According to PBEsol+U, the cadmium manganese oxide Cd2Mn3O8 in #12 ((010) in-plane biaxial strain of +3%, no out-of-plane cell relaxation) has a net spin moment of 0.69 μ_B/atom.

According to DFT-r2SCAN, the cobalt zinc vanadium oxide CoZn2V2O8 in #15 has a net spin moment of 0.23 μ_B/atom.

At the DFT-r2SCAN level, the lithium iron oxide Li2FeO3 in #36 ((100)-plane biaxial strain: +2%) shows a net spin moment of 0.00 μ_B/atom.

According to DFT-r2SCAN, NaNiMo2O8 in P2/c has a net spin moment of 0.25 μ_B/atom.

Measurements on MnSb (P63/mmc) find a saturation moment per atom of 1.76 μB (extrapolated to 0 K). At the DFT-PBE level, MnSb in Cmcm shows a net spin moment of 0.00 μ_B/atom.

According to DFT-PBE, Mn3Fe3Sn2 in P-6m2 has a net spin moment of 1.43 μ_B/atom.

At the DFT-PBE level, the titanium iron hydride TiFeH2 in #65 ((001) in-plane biaxial strain of -2.4%, no out-of-plane cell relaxation) shows a net spin moment of 0.00 μ_B/atom.

At the DFT-r2SCAN level, SrNiBO4 in Ccc2 shows a net spin moment of 0.00 μ_B/atom.

According to DFT (LDA), SbFeNi2O6 in #146 has a net spin moment of 0.50 μ_B/atom.

According to PBE+U, the potassium silver iron fluoride K2AgFeF6 in #139 has a net spin moment of 0.00 μ_B/atom.

According to DFT-PBE, the manganese nickel arsenide MnNiAs in #62 has a net spin moment of 0.00 μ_B/atom.

At the DFT-PBE level, Sr2Rh3Ni6 intermetallic in #167 shows a net spin moment of 0.32 μ_B/atom.

According to DFT-PBEsol, HfV intermetallic in #221 (remark: not the ground state) has a net spin moment of 0.87 μ_B/atom.

At the PBE+D2 level, Ti2MnFe intermetallic in #123 ((001) in-plane biaxial strain of +2.25%, no out-of-plane cell relaxation) shows a net spin moment of 0.15 μ_B/atom.

At the LDA (VWN) level, Co2NiIn3 intermetallic in #164 shows a net spin moment of 0.25 μ_B/atom.

According to DFT-PBEsol, the copper vanadium sulfide CuVS2 in #164 (remark: not the ground state) has a net spin moment of 0.48 μ_B/atom.

In experiments on MnSi (P213), the saturation moment per atom is 0.2 μB (cubic B20, single crystal, SQUID magnetometry). According to vdW-DF-cx, FeSi-type MnSi has a net spin moment of 0.47 μ_B/atom.

According to DFT-PBE, FeCoB in Ima2 (-2% biaxial strain in the (001) plane) has a net spin moment of 1.01 μ_B/atom.

According to PBE+U, Ca3FeNiO6 in R-3c has a net spin moment of 0.36 μ_B/atom.

At the WC level, CoZn3 intermetallic in #136 shows a net spin moment of 0.00 μ_B/atom.

At the DFT-r2SCAN level, CsTl2FeF5 in P4/mbm shows a net spin moment of 0.45 μ_B/atom.

At the WC level, LiFe6P4 in P-6m2 shows a net spin moment of 0.50 μ_B/atom.

At the DFT-r2SCAN level, WTiS2Te2 in #187 shows a net spin moment of 0.03 μ_B/atom.

According to DFT (LDA), the tungsten vanadium sulfide WVS4 in #187 has a net spin moment of 0.04 μ_B/atom.